Task: estimate the r²SCAN result for H1 Mg2 Sb1 (space group P4/nmm).
Answer: volume 17.8 Å³ per atom

Q: What does PET-OMat-S (machine-learned potential) give for Hf6NiGa2 (space group P-62m)?
A: The volume is 19.4 Å³ per atom.

Q: What does GGA-PBEsol give for Ta (space group Im-3m) (+1.2% uniaxial strain along [111])?
A: The volume is 17.7 Å³ per atom.
In the lab, unstrained Ta (Im-3m) shows a volume of 18.06 Å³/atom (diffraction).

Q: What does LAK give for Ag3 Au1 O2 (space group R-3m)?
A: The volume is 19.2 Å³ per atom.

Task: estimate the MACE-MPA-0 (machine-learned potential) result for La1 Mg1 Pd2 (space group R-3m).
Answer: volume 22.2 Å³ per atom

Q: What does GGA-PBEsol give for Al6 Ca1 Zn1 (space group P4/mmm)?
A: The volume is 19.5 Å³ per atom.

Q: What does GFN1-xTB (tight binding) give for beta-Ga2O3 (space group C2/m) (-4.5% biaxial strain in the (001) plane)?
A: The volume is 10.5 Å³ per atom.
Experimentally, unstrained Ga2O3 (C2/m) has a volume of 10.44 Å³/atom (273 K, diffraction).

Task: estimate the GGA-PBEsol result for Al8 Nb3 Y1 (space group R3m).
Answer: volume 16.6 Å³ per atom

Task: estimate the r²SCAN+D3(BJ)-ATM result for 2H-CuAlO2 (space group P63/mmc).
Answer: volume 9.8 Å³ per atom
Measurements on it find a volume of 9.99 Å³/atom (diffraction).

Q: What does r²SCAN+SOC give for Ag1 Cu2 W1 (space group P4/mmm)?
A: The volume is 14.0 Å³ per atom.

Q: What does GAM give for Pt1 S8 Sn3 (space group R-3m)?
A: The volume is 23.8 Å³ per atom.

Task: estimate the GGA-PBEsol result for Ca3 Pb1 Se6 Sn2 (space group C2/m).
Answer: volume 26.3 Å³ per atom

Task: estimate the r²SCAN result for NbTiCN (space group R3m).
Answer: volume 10.4 Å³ per atom

Task: estimate the r²SCAN+D3(BJ)-ATM result for GaS (space group R-3m).
Answer: volume 21.7 Å³ per atom
Experiment gives GaS (P63/mmc) a volume of 21.57 Å³/atom (diffraction).

Task: estimate the BEEF-vdW result for Ag1 Cu1 La2 (space group Fm-3m).
Answer: volume 27.0 Å³ per atom

Q: What does optB88-vdW give for As1 Se1 (space group R-3m)?
A: The volume is 22.6 Å³ per atom.
When As1 Se1 (P21/c) is measured, the volume is 26.63 Å³/atom (diffraction).